DFT results

rVV10 gives triclinic C<sub>20</sub>H<sub>17</sub>ClN<sub>2</sub>O<sub>4</sub> [P1] a volume of 9.7 Å³ per atom. Experimentally, it has a volume of 10.29 Å³/atom (296 K, diffraction). HSE06+D3(BJ) predicts that orthorhombic C<sub>2</sub>Cl<sub>4</sub>N<sub>3</sub>P [Cmcm] has a volume of 19.5 Å³ per atom. r²SCAN gives tetragonal AlY<sub>4</sub>As<sub>5</sub> [I4/m] a volume of 23.6 Å³ per atom. PET-MAD-S 1.6 (machine-learned potential) gives tetragonal W<sub>5</sub>Ti<sub>4</sub> [I4/mmm] (+2.4% uniaxial strain parallel to [100]) a volume of 16.3 Å³ per atom. r²SCAN predicts that hexagonal Sn<sub>4</sub>C<sub>2</sub>TeSe [P-6m2] (pressure: 6 GPa) has a volume of 19.1 Å³ per atom. PET-MAD-S 1.6 (machine-learned potential) gives C49 ZrSi<sub>2</sub> a volume of 16.7 Å³ per atom. Experiment gives it a volume of 16.79 Å³/atom (diffraction). r²SCAN predicts that cubic AgFr<sub>2</sub>F<sub>6</sub> [Fm-3m] has a volume of 21.6 Å³ per atom. rev-vdW-DF2 gives trigonal InBNSb [P3m1] a volume of 17.7 Å³ per atom. PET-OMAD-S (machine-learned potential) gives orthorhombic Ti<sub>3</sub>SiB [Cmcm] (pressure: 6 GPa) a volume of 13.3 Å³ per atom. EAM (force field) gives trigonal Al<sub>3</sub>Cu<sub>2</sub> [P-3m1] (-0.8% biaxial strain parallel to (10-10)) a volume of 16.0 Å³ per atom. HSE06 gives trigonal Al<sub>2</sub>MoNb<sub>3</sub>B<sub>2</sub> [P3m1] a volume of 14.7 Å³ per atom. SevenNet-l3i5 (machine-learned potential) predicts that AsAuF6 [Fm-3m] has a volume of 19.4 Å³ per atom. TM gives tetragonal Pt<sub>2</sub>TiTa [P4/mmm] a volume of 16.1 Å³ per atom. PBEsol gives orthorhombic ZnHg<sub>3</sub>Se<sub>4</sub> [Amm2] (+1.5% biaxial strain parallel to (100)) a volume of 27.6 Å³ per atom. r²SCAN predicts that tetragonal AuCsSe<sub>2</sub> [P4/mbm] (pressure: 2 GPa) has a volume of 30.4 Å³ per atom. r²SCAN gives Ni2AgCu5 [Pmm2] (-2% uniaxial strain along [100]) a volume of 11.8 Å³ per atom. MS-B86bl predicts that MgZrPdAg [F-43m] has a volume of 18.2 Å³ per atom. PET-OMat-S (machine-learned potential) predicts that tetragonal GaCuPd<sub>2</sub> [P4/mmm] (-0.8% biaxial strain parallel to (001)) has a volume of 14.1 Å³ per atom. HSE06+D3 predicts that triclinic C<sub>6</sub>F<sub>8</sub>O<sub>4</sub> [P-1] (pressure: 3 GPa) has a volume of 10.5 Å³ per atom. PBEsol gives Nb5Ge3 [I4/mcm] a volume of 16.5 Å³ per atom. r²SCAN gives orthorhombic ZnHg<sub>3</sub>S<sub>4</sub> [Amm2] a volume of 24.4 Å³ per atom. SevenNet-0 (machine-learned potential) gives orthorhombic Hf<sub>2</sub>AgCuK<sub>2</sub>Se<sub>6</sub> [Amm2] a volume of 25.3 Å³ per atom. r²SCAN+D3(BJ) predicts that Xe [Fm-3m] has a volume of 61.2 Å³ per atom. r²SCAN+D3(BJ) predicts that monoclinic C<sub>4</sub>H<sub>8</sub>N<sub>2</sub>OS [P2<sub>1</sub>/c] has a volume of 9.6 Å³ per atom. Experiment gives it a volume of 10.29 Å³/atom (298 K, diffraction).